DFT results

- BaPbSnTeSe2 (P3m1, No. 156): r2SCAN+rVV10 K_0 46 GPa
- Cu2ZnSiSe4 (I-42m): r2SCAN meta-GGA K_0 72 GPa
- Li4Ca3Ge2N6 (C2/m): r2SCAN meta-GGA K_0 99 GPa
- Bi5As11O23 (P1, No. 1): r2SCAN+rVV10 K_0 28 GPa
- HfZr3Pd2 (Fd-3m, No. 227): r2SCAN meta-GGA K_0 130 GPa
- mullite-type Bi2Fe4O9: r2SCAN+U K_0 89 GPa [experimental value: bulk modulus 74 GPa (X-ray diffraction in a diamond anvil cell)]
- TiPt12In3 (P4/mmm): r2SCAN meta-GGA K_0 227 GPa
- PbTi(PO4)2 (C2/c, No. 15): r2SCAN meta-GGA K_0 62 GPa
- SrFe7Sc15InS32 (R3m): r2SCAN meta-GGA K_0 77 GPa
- Ag2PbSe3 (Cc, No. 9): r2SCAN meta-GGA K_0 40 GPa
- Ga3Si4S3 (P-3m1, No. 164): r2SCAN+rVV10 K_0 45 GPa
- Li2Ga2TiGeO8 (R3, No. 146): r2SCAN meta-GGA K_0 82 GPa
- VMn5Sn10Sb2 (F222): r2SCAN+rVV10 K_0 59 GPa
- chalcopyrite CuBS2: r2SCAN+rVV10 K_0 127 GPa
- NiO2 (nickel(IV) oxide) (Fd-3m, No. 227): r2SCAN+U K_0 123 GPa
- Li3Ga3As4O12 (P21212, No. 18): r2SCAN meta-GGA K_0 48 GPa
- Ca8Mn15SiBP15 (P1, No. 1): r2SCAN meta-GGA K_0 65 GPa
- Ti2SbTe2 (P63/mmc, No. 194): r2SCAN+rVV10 K_0 42 GPa
- LuBi3O6 (Cm, No. 8): r2SCAN+U K_0 59 GPa
- CuAlF4 (P21/c): r2SCAN meta-GGA K_0 27 GPa
- orthorhombic BiBO: r2SCAN meta-GGA K_0 148 GPa [experimental value: BiB3O6 (C2): bulk modulus 38 GPa (high-pressure powder XRD)]
- Ti2Si3As (I-4m2, No. 119): r2SCAN meta-GGA K_0 131 GPa
- TlVO3 (thallium(I) metavanadate) (Pnma, No. 62): r2SCAN meta-GGA K_0 14 GPa
- PrNi9In2 (P4/mbm): r2SCAN meta-GGA K_0 151 GPa
- Ti3Re23Si3 (Cm, No. 8): r2SCAN meta-GGA K_0 328 GPa
- BaGa4O7 (P63/m, No. 176): r2SCAN meta-GGA K_0 150 GPa
- CsSc3Te5 (P21/m, No. 11): r2SCAN+rVV10 K_0 32 GPa
- Co2Ni7Si3 (P4/mmm, No. 123): r2SCAN meta-GGA K_0 233 GPa
- PtSbAs (Pbca, No. 61): r2SCAN+rVV10 K_0 135 GPa
- CdGaON (P-3m1): r2SCAN meta-GGA K_0 138 GPa
- ScHf6TaGe16 (Cmm2, No. 35): r2SCAN meta-GGA K_0 120 GPa
- KYMgGe2Se6 (P312, No. 149): r2SCAN+rVV10 K_0 24 GPa